According to PBE+D3(BJ), TaReS2Se2 (P3m1) has a volume of 19.1 Å³ per atom.
According to LDA, LiSi2N3 (Cmc2_1) (+1.12% shear strain between [100] and [001]) has a calculated smallest direct gap of 5.537 eV.
At the LDA level, γ-Si3N4 (Fd-3m) shows a calculated smallest direct gap of 3.302 eV. Experimentally, it has a band gap of 4.8 eV (c (cubic)).
At the PBE level, Cu2InAlO4 (P2/m) shows a volume of 12.2 Å³ per atom.
At the GW (G₀W₀@PBE) level, wurtzite LiBr (P6_3mc) shows a calculated smallest direct gap of 7.492 eV. Experimentally, LiBr (Fm-3m) has a band gap of 7.6 eV.
At the PBEsol level, TlIn3N4 (P3m1) shows an energy of formation of 0.18 eV per atom.
According to PET-MAD-S 1.6 (machine-learned potential), Ti2Ni (Fd-3m) (at 1.5 GPa) has a volume of 14.6 Å³ per atom. Experiment gives Ti2Ni (Fd-3m) at ambient pressure a volume of 14.94 Å³/atom (diffraction).
At the revPBE level, BiFeO3 (R3m) (at 16 GPa) shows a calculated band gap of 0.00 eV.
According to PET-OMat-S (machine-learned potential), Ru2Co3Si10 (I4/mmm) has a volume of 13.8 Å³ per atom.
According to PBE, WIr (P4/mmm) has a density of states within about 0.2 eV of the Fermi level of 0.442 states/eV per atom and a mean Fermi velocity of 7.747 10⁵ m/s.
At the vdW-DF-cx level, InGaSe2 (P4/mmm) (remark: without LO-TO splitting) shows a top optical phonon of 155 cm⁻¹.
According to r2SCAN, Al3PAs2 (Cm) has a calculated band gap of 1.77 eV.
At the GFN1-xTB (tight binding) level, Sn3GeSi (R3m) (-2% biaxial strain in the (0001) plane) shows an energy relative to the unstrained cell of 6.300 meV/atom and a mean in-plane stress, positive in tension of -1.686 GPa.
At the MS2 level, CaFeOS (Cmc21) (-1.5% biaxial strain in the (001) plane) shows a net moment of 0.00 μB per atom.
At the PBE level, CoAuCu2Sn4 (P3m1) (at 4.5 GPa) shows a calculated band gap of 0.00 eV.
According to PBE, WMoO6 (Fm-3m) has a volume of 14.0 Å³ per atom.
At the MACE-MPA-0 (machine-learned potential) level, SrAl2ZrO6 (R32) shows a volume of 10.5 Å³ per atom.
At the HSE06 level, paraguanajuatite (Bi2Se3) shows a calculated band gap of 0.58 eV. In experiments on it, the band gap is 0.28 eV (tetradymite type).
At the PBE level, Cd2HgTe3 (P3m1) shows a shear modulus (Hill average) of 11.79 GPa, a Young's modulus (Hill average) of 31.75 GPa, an elastic constant C11 of 53.59 GPa, an elastic constant C12 of 28.58 GPa, an elastic constant C13 of 22.14 GPa and an elastic constant C33 of 58.21 GPa.
According to PBE+U, RbCoSn3O8 (Cm) has a lattice constant a of 14.74 Å, a lattice constant b of 3.185 Å, a lattice constant c of 10.41 Å and a β of the conventional cell of 134.7 °.
At the r2SCAN level, arsenopyrite FeAsS (-2.25% biaxial strain in the (001) plane, other dimensions held) shows a calculated smallest direct gap of 1.022 eV. When unstrained FeAsS (P21/c) is measured, the band gap is 0.78 eV.
According to PET-OMat-S (machine-learned potential), HfZrTaNb2N5 (Imm2) (+1.2% shear strain between [001] and [100]) has an energy relative to the unstrained cell of 1.014 meV/atom and a shear stress of 2.330 GPa.
At the PBE level, YNbO4 (I41md) shows a density of 5.058 g/cm³, a mean distance to the nearest neighbour of 2.014 Å, a lattice constant a of 6.981 Å, a lattice constant c of 6.623 Å and a mean distance from the Y site to its 6 nearest neighbours of 2.252 Å. When YNbO4 (C2/c) is measured, the density is 5.52 g/cm³.
According to PBE+U, double perovskite Y2NiRuO6 has a largest spin moment on one atom of 1.740 μB.
At the PBEsol level, Y2ScInN4 (R3m) (-4.5% biaxial strain in the (0001) plane, other dimensions held) shows a mean distance to the nearest neighbour of 2.265 Å, a shortest distance from In to its first shell of neighbours of 2.266 Å and a longest distance from In to its first shell of neighbours of 2.289 Å.
According to HSE06@PBE, calcite-type AlBO3 (R-3c) has a calculated band gap of 7.91 eV.
According to PBE, Ni4AgCuIn2 (Pm) has a volume of 14.3 Å³ per atom.
According to LDA, CuCoAl2 (Fm-3m) has an energy of formation of -0.44 eV per atom.
According to PBE, PdTe2 (P-3m1) (+0.8% biaxial strain in the (0001) plane) has a volume of 25.8 Å³ per atom. When unstrained PdTe2 (P-3m1) is measured, the volume is 23.90 Å³/atom (113 K, diffraction).
At the r2SCAN level, a 2D sheet of CoI2 (on the lattice of FeI2) shows a largest spin moment on one atom of 2.509 μB.
At the LDA (VWN) level, HfTaSiGe (Pmn21) shows a density of states within about 0.2 eV of the Fermi level of 0.531 states/eV per atom.
At the PBE level, Ca4CSeI2 (C2/m) shows a bulk modulus of 33 GPa.